First-principles data

HfO12SnW2Zn2 [P2_12_12] by r²SCANh → computed direct gap Eg^dir 4.55 eV, computed energy gap including spin-orbit interaction 4.48 eV, density ρ 8.06 g/cm3, energy above the lowest-energy combination of other phases 21 meV atom⁻¹
Na4O4Sn [P-42_1c], (110) surface by DFT (r2SCAN) → specific surface energy 0.38 J/m2
ILiO6Sr2 [Fm-3m] by DFT (r2SCAN) → mean atomic volume 12.3 A^3/atom
AlLaLuMg [F-43m] by DFT (r2SCAN) → shear modulus of elasticity 35 GPa, elastic modulus 86 GPa
O2W [Pmna] by r²SCAN+U → bulk elastic modulus 154 GPa
AgLaO5Sb2 [P2_1/c] by r²SCAN+rVV10 → density ρ 6.82 g/cm3, energy above the lowest-energy combination of other phases 91 meV atom⁻¹, crystal binding energy relative to isolated atoms 4.98 eV atom⁻¹, total density of states (TDOS) at EF 0.17 per eV per atom
Mo4CH2 [Pbam], (010) surface by DFT-PBEsol → specific surface energy 2.59 J/m2
Fe3Ni2Te3 [Cmcm] by DFT (r2SCAN) → shear modulus of elasticity 27 GPa, elastic modulus 73 GPa
CuF6ScSr [P4mm] by DFT (r2SCAN) → formation enthalpy -3.53 eV atom⁻¹
Co2DyFe3 [P6/mmm], compare: mixture by RPBE (remark: 4f moments left out) → maximum local magnetic moment (RPBE) 2.58 Bohr magnetons
Si3As2S3 [P1] by r²SCAN+rVV10 → mean atomic volume 23.5 A^3/atom
CrGe2O6 [I4_1md] by r²SCAN+U (remark: the magnetic order is undecided) → highest magnetic moment on any atom 1.86 Bohr magnetons, magnetization 0.28 T, energy change from FM to the most stable non-FM ordering 1.6 meV per magnetic atom
CaCu3HfO12Tc3 [R-3] by r²SCAN+U → m_net per magnetic atom (spins free to rotate) 0.45 Bohr magnetons
Fe7Ta3O18 [P312], (10-12) surface by DFT (r2SCAN) (remark: may be polar) → specific surface energy 1.12 J/m2
CuMgZn3 [P1] by DFT (r2SCAN) → density ρ 6.45 g/cm3, energy above the lowest-energy combination of other phases 28 meV atom⁻¹, crystal binding energy relative to isolated atoms 2.13 eV atom⁻¹, total density of states (TDOS) at EF 0.25 per eV per atom
AlCu2Ta [Cm] by DFT (r2SCAN) → density ρ 10.13 g/cm3, energy above the lowest-energy combination of other phases 93 meV atom⁻¹, crystal binding energy relative to isolated atoms 4.99 eV atom⁻¹, total density of states (TDOS) at EF 0.50 per eV per atom
Mg2O4Si [Pbam] by DFT (r2SCAN) → shear modulus of elasticity 119 GPa, elastic modulus 296 GPa; vs expt.: Mg2O4Si (Pnma): Young's modulus = 198 GPa (296 K, from the bulk modulus and Poisson's ratio measured by Chung); Mg2O4Si (olivine, Pnma): shear modulus = 82 GPa (300 K)
ordered NiTe0.5S0.5 [P-6m2] by r²SCAN+rVV10 → magnetization M 0.00 μ_B/atom
TiRh4Al3 [P4/mmm], (100) surface by DFT (r2SCAN) → specific surface energy 1.84 J/m2
CaIO6Sc [P-31c] by DFT (r2SCAN) → computed energy band gap 3.54 eV
CuFeO2 [I2_13] by r²SCAN+U → mean atomic volume 15.1 A^3/atom; vs expt.: CuFeO2 (R-3m): volume = 11.41 Å³/atom (diffraction)
Ti2NbMo [Pmmm] by DFT (r2SCAN) (remark: the magnetic order is undecided) → magnetization M 0.00 μ_B/atom
BeCuLi3S3 [Cm] by hybrid DFT (HSE06) → computed direct gap Eg^dir 3.45 eV
AlAs3Ga2MgS2Zn [R3m], (11-20) surface by DFT (r2SCAN) → ionization potential 5.26 eV
V6ZnIn [P4/mmm], (102) surface by DFT (r2SCAN) → specific surface energy 2.18 J/m2
Ni4GeAs [Pnma], (111) surface, no spin by DFT (r2SCAN) → specific surface energy 1.09 J/m2
RuSTe [P2_13] by r²SCAN+rVV10 → formation enthalpy -0.51 eV atom⁻¹
Fe6Ga4Ir3Mn3 [Cm] by DFT (r2SCAN) → formation enthalpy -0.19 eV atom⁻¹
HfScSi [I4/mmm] by DFT (r2SCAN) → density ρ 6.97 g/cm3, energy above the lowest-energy combination of other phases 155 meV atom⁻¹, crystal binding energy relative to isolated atoms 5.62 eV atom⁻¹, total density of states (TDOS) at EF 1.11 per eV per atom
CuFeRu2O6 [C2/m] by r²SCAN+U (remark: the magnetic order is undecided) → highest magnetic moment on any atom 3.97 Bohr magnetons, magnetization 0.01 T, magnitude of the spin polarization at the Fermi level 16 %, energy change from FM to the most stable non-FM ordering -3 meV per magnetic atom
CuO4VZn [R3], (11-20) surface by r²SCAN+U+rVV10 → specific surface energy 0.82 J/m2
MoN2Zn [P6_3/mmc] by DFT (r2SCAN) → density ρ 7.96 g/cm3, crystal binding energy relative to isolated atoms 4.58 eV atom⁻¹